Q: What does PBEsol give for AgYO2 in P63/mmc?
A: The static relative permittivity is 10.6.

Q: What does PBEsol give for hexagonal FH₂La in P6/mmm, hexagonal (remark: doubtful)?
A: The static relative permittivity is 15.3.

Task: estimate the PBEsol result for rhombohedral AlInN₂ in R3̄m, rhombohedral (+0.5% equibiaxial strain in (0001)).
Answer: static relative permittivity 29.9

Task: estimate the PBEsol result for delafossite CuAlO2 in R-3m (+1.6% biaxial strain in the (0001) plane, other dimensions held).
Answer: static relative permittivity 9.6
Experimentally, unstrained CuAlO2 (R-3m) has a static permittivity of 9.3 (single crystal, in the basal plane, infrared reflectance and fringe fit).

Q: What does PBEsol give for HfSiO4 in Cmmm (+1.5% shear strain between [010] and [100])?
A: The static relative permittivity is 21.8.
Experimentally, unstrained HfSiO4 (I41/amd) has a static permittivity of 9.71 (powder, LCR meter at 1 MHz).

Task: estimate the PBE result for RbKCl2 in P4/mmm (-2.4% uniaxial strain along [001], other dimensions held).
Answer: static relative permittivity 8.6

Task: estimate the r²SCAN result for tetragonal lithium zinc thiophosphate (LiZnPS₄) in I4̄, tetragonal (at 0.5 GPa).
Answer: static relative permittivity 7.2

Q: What does PBE+D3(BJ) give for SnCdS2 in Cm (remark: doubtful)?
A: The static relative permittivity is 65.5.

Task: estimate the PBEsol result for tetragonal Ba₂HfO₆Zr in P4/mmm, tetragonal (at 4.5 GPa).
Answer: static relative permittivity 47.2

Task: estimate the PBEsol result for CdZnSn2O6 in R3 (remark: doubtful).
Answer: static relative permittivity 13.7

Task: estimate the PBEsol result for rhombohedral AlLa₂O₆Sc in R3̄, rhombohedral (cell parameters taken from Y₂ScAlO₆).
Answer: static relative permittivity 25.4

Q: What does PBEsol give for CsLuC2O6 in C2/c (at 20 GPa)?
A: The static relative permittivity is 7.5.

Task: estimate the PBEsol result for orthorhombic magnesium metasilicate (MgSiO₃) in Imm2, orthorhombic (space group Cm before optimization).
Answer: static relative permittivity 12.4
Experiment gives MgSiO3 (phase not stated) a static permittivity of 6 (ceramic, at 1 MHz).

Task: estimate the PBEsol result for gamma-tin difluoride.
Answer: static relative permittivity 17.4

Task: estimate the PBE result for tetragonal perovskite barium metatitanate (-3.6% equibiaxial strain in (001)).
Answer: static relative permittivity 41.0
Measurements on unstrained BaTiO3 (P4mm) find a static permittivity of 1200 (at 3 GHz).

Q: What does LDA give for tetragonal O₈ScSi₂Ta in I4̄m2, tetragonal?
A: The static relative permittivity is 12.8.

Task: estimate the PBEsol result for tetragonal GeMg₂N₄Si in I4̄, tetragonal (at 2.5 GPa).
Answer: static relative permittivity 8.9

Q: What does PBEsol give for trigonal Al₅InSb₆ in P3m1, trigonal (remark: doubtful)?
A: The static relative permittivity is 13.9.

Task: estimate the PBEsol result for rutile HfO2 in P42/mnm (+1.6% biaxial strain in the (001) plane).
Answer: static relative permittivity 28.1
In experiments on unstrained HfO2 (phase not stated), the static permittivity is 25 (bulk value).

Task: estimate the PBE+D3(BJ) result for trigonal CH in P3̄m1, trigonal.
Answer: static relative permittivity 3.5

Q: What does PBE give for monoclinic silicon(IV) oxide (SiO₂) in C2/c, monoclinic?
A: The static relative permittivity is 4.0.
As measured, SiO2 (amorphous, fused silica) has a static permittivity of 3.78.

Q: What does PBE give for rhombohedral BrKO₃ in R3m, rhombohedral (+0.8% uniaxial strain parallel to [11̄00])?
A: The static relative permittivity is 6.8.
Experiment gives unstrained BrKO3 (R3m) a static permittivity of 7.3 (295 K, dielectric measurement at 2 MHz).

Q: What does PBE+D3(BJ) give for hexagonal GaInS₂ in P6̄m2, hexagonal (at 1.5 GPa) (remark: doubtful)?
A: The static relative permittivity is 9.7.

Task: estimate the PBE result for HgMg3S3Se in P3m1 (remark: doubtful).
Answer: static relative permittivity 10.0